First-principles data

MACE-MPA-0 (machine-learned potential) gives monoclinic BaSc2ZrS4 (C2/m, #12) (biaxially strained by +1.5% in the (001) plane) an atomic volume of 23 A^3/atom.
SevenNet-l3i5 (machine-learned potential) predicts that Mn3AuZn4 (Cmmm) has an atomic volume of 15 A^3/atom.
GGA-PBE predicts that MgCu3 (Cmmm) (remark: without LO-TO splitting) has a highest phonon wavenumber at q = 0 (without LO–TO splitting) of 303 cm-1.
r2SCAN meta-GGA predicts that Ta2Rh (I4/mcm) has a crystallographic density Dx of 15.11 g/cc, a mean NN distance of 2.663 Å, a lattice parameter along the a axis of 6.283 Å, a unit-cell parameter c of 5.176 Å and an average distance from the Ta site to its 15 nearest neighbors of 3.077 Å.
GW (G₀W₀@PBE) gives rock-salt CsCl (Fm-3m) a calculated electronic band gap of 7.5 eV. In experiments on CsCl (Pm-3m), the band gap is 8.3 eV.
DFT-LDA predicts that trigonal B2NAs (P3m1, #156) has an atomic volume of 9 A^3/atom.
MACE-MPA-0 (machine-learned potential) predicts that monoclinic ZrMoO5 (Pm, #6) (biaxially strained by -1% in the (010) plane) has an atomic volume of 14 A^3/atom.
DFT-LDA gives orthorhombic Fe2PtNi (Pmm2, #25) a D(E) averaged from about 0.2 eV below to about 0.2 eV above EF of 0.990 states/eV per atom, an average vF of 2.674 10⁵ m/s, a spin polarisation near the Fermi level of -24.80 % and a largest on-site spin moment of 2.524 Bohr magnetons.
GGA-PBEsol predicts that a sheet of SnZnSSe (in the SnCdSSe lattice) (remark: doubtful) has an ionisation energy of 4.9 eV.
GGA-PBEsol predicts that Fe5B2Sn (I4/mcm) has a D(E) averaged from about 0.4 eV below to about 0.4 eV above EF of 0.862 states/eV per atom, a spin polarisation near the Fermi level of -42.20 % and a largest on-site spin moment of 2.091 Bohr magnetons.
MACE-MPA-0 (machine-learned potential) predicts that SnNbGe2 (P-4m2) has a c44 of 4.68 GPa.
GGA-PBEsol gives hexagonal Fe5Si3 (P6_3/mcm, #193) a calculated electronic band gap of 0.0 eV. As measured, it has a band gap of 0 eV (metallic, no gap).
r2SCAN meta-GGA predicts that trigonal La2Au2MgSn (P3m1, #156) (in the Y2Au2MgSn lattice) has a mean NN distance of 2.848 Å and a mean first-shell distance at the La site of 3.336 Å.
GGA-PBEsol predicts that rhombohedral lithium bismuthate (R-3c, #167) ((0001) biaxial strain, ε∥ = -3%, ε⊥ = 0) has a conduction-band effective mass of 0.56 m₀.
GGA-PBEsol predicts that Nb4Zn3Al6Si3 (Pmm2) (-1% biaxial strain in the (010) plane) has an atomic volume of 15 A^3/atom.
Vashishta (force field) gives SiO2 (C2221) (-1.5% biaxial strain in the (100) plane) an atomic volume of 14 A^3/atom. As measured, unstrained SiO2 (C2221) has a volume of 15.08 Å³/atom (diffraction).